Band gap, by material and method

zinc-blende BeS (F-43m)
- calculated, GW (G0W0 from r²SCAN): 4.87 eV
- calculated, PBE0: 4.78 eV
- calculated, GW (G0W0 from PBE): 4.41 eV
- experiment: 5.5 eV

Pt3In2 (P63/mmc)
- calculated, DFT (r2SCAN): 0.00 eV
- calculated, DFT (PBE): 0.00 eV
- calculated, DFT (PBEsol): 0.00 eV
- experiment: 0 eV (a metal, no gap)

U3As4 (I-43d)
- calculated, hybrid DFT (HSE06): 0.00 eV
- calculated, DFT (PBEsol): 0.00 eV
- calculated, DFT (r2SCAN): 0.00 eV
- experiment: 0 eV (Th3P4 type, metallic, no gap)

LaIrSi2 (Cmcm)
- calculated, DFT (PBE): 0.00 eV
- calculated, hybrid DFT (HSE06): 0.00 eV
- calculated, DFT (PBEsol): 0.00 eV
- experiment: 0 eV (oC16 (CeNiSi2 type), a metal, no gap)

Li3GaN2 (Ia-3)
- calculated, DFT (r2SCAN): 3.07 eV
- calculated, DFT (PBEsol): 2.53 eV
- calculated, hybrid DFT (HSE06): 3.76 eV
- experiment: 4.15 eV (optical gap, Li3AlN2 type, 298 K, optical absorbance and photoacoustic)

PrRh2Si2 (I4/mmm)
- calculated, DFT (PBEsol): 0.00 eV
- calculated, DFT (r2SCAN): 0.00 eV
- calculated, hybrid DFT (HSE06): 0.00 eV
- experiment: 0 eV (a metal, no gap)

Mn2V2O7 (C2/m)
- calculated, DFT (PBE): 0.00 eV
- calculated, DFT (LDA): 0.00 eV
- calculated, DFT (r2SCAN): 0.62 eV
- experiment: 1.75 eV (beta, monoclinic thortveitite-like, powder, UV-vis diffuse reflectance)

U3Cu3Sn4 (I-43d)
- calculated, DFT (r2SCAN): 0.00 eV
- experiment: 0 eV (Y3Au3Sb4 type, a metal, no gap)

Ba3In2O6 (I4/mmm)
- calculated, DFT (r2SCAN): 1.36 eV
- calculated, DFT (LDA): 0.90 eV
- calculated, DFT (PBEsol): 0.95 eV
- experiment: 2.8 eV (tetragonal, powder)

ZnSc2Se4 (Fd-3m)
- calculated, GW (G0W0 from r²SCAN): 1.54 eV
- calculated, hybrid DFT (HSE06): 1.01 eV
- calculated, mBJ: 1.07 eV
- experiment: 1.35 eV (powder, diffuse reflectance)
- experiment: 1.33 eV (powder, band-to-band photoluminescence peak)

HoB12 (Fm-3m)
- calculated, DFT (r2SCAN): 0.00 eV
- calculated, DFT (PBEsol): 0.00 eV
- calculated, OFR2: 0.00 eV
- experiment: 0 eV (metallic, no gap)

Cs2TlAgCl6 (Fm-3m)
- calculated, DFT (PBEsol): 0.00 eV
- calculated, hybrid DFT (HSE06): 0.67 eV
- calculated, DFT (r2SCAN): 0.06 eV
- experiment: 1.96 eV (double perovskite, direct, parity-forbidden transition)